Computed values

| compound | space group | case | functional | remark | result | experiment |
|---|---|---|---|---|---|---|
| SrBi2Se6 | #162 | - | LDA | - | density of states within about 0.2 eV of the Fermi level 0.526 states/eV per atom | - |
| rock salt HgSe | - | starting from the I4/mmm structure | MS2 | - | volume 23.1 Å³/atom | HgSe (F-43m): volume = 28.07 Å³/atom (diffraction) |
| K4HgP2 | #166 | (11-20) plane strained biaxially by +1% | LDA | doubtful | hole mass (harmonic mean over directions) 2.198 m_e | - |
| Ca3Mg6Sb2PAs3 | #157 | - | evGW0@r2SCAN | - | calculated smallest direct gap 2.537 eV | - |
| Zn3HgS3Se | #38 | - | PET-OMat-S (machine-learned potential) | - | shear modulus (Hill average) 26.68 GPa; Young's modulus (Hill average) 69.71 GPa; Poisson's ratio (Hill average) 0.306; longitudinal speed of sound in a polycrystal 4.266 km/s; transverse speed of sound in a polycrystal 2.255 km/s; elastic Debye temperature 265.3 K | - |
| infinite-layer CaCuO2 | - | under +3.6% shear between [001] and [100] | BLYP | - | density of states within about 0.2 eV of the Fermi level 0.191 states/eV per atom; mean Fermi velocity 6.379 10⁵ m/s; energy relative to the unstrained cell 1.678 meV/atom; shear stress 1.181 GPa | - |
| WCu5 | #38 | - | PET-OMat-S (machine-learned potential) | - | volume 12.7 Å³/atom | - |
| LiCa2RuO6 | I4/m | -0.8% uniaxial strain along [110] | HSE06 | doubtful: the cells may differ in a second way, such as a distortion that only some of them made, so their differences needn't come from the stated change | largest spin moment on one atom 0.564 μB; energy relative to the unstrained cell -19.34 meV/atom; uniaxial stress, positive in tension 0.587 GPa | - |
| Li2CaY3S6 | C2/m | - | vdW-DF-cx | - | volume 20.5 Å³/atom | - |
| SrCaMgH6 | #156 | - | N12 | without LO-TO splitting | highest zone-center phonon 1349 cm-1 | - |
| Li4FeAs2 | #71 | - | PBEsol | - | magnetic moment 0.40 μB/atom | - |
| Pt2Ni3TiAl6 | #38 | +2.25% strain applied along the [100] axis | r²SCAN | doubtful: the average over energy may be far from the value at the Fermi level itself, and can even change the other way | density of states within about 0.4 eV of the Fermi level 0.434 states/eV per atom | - |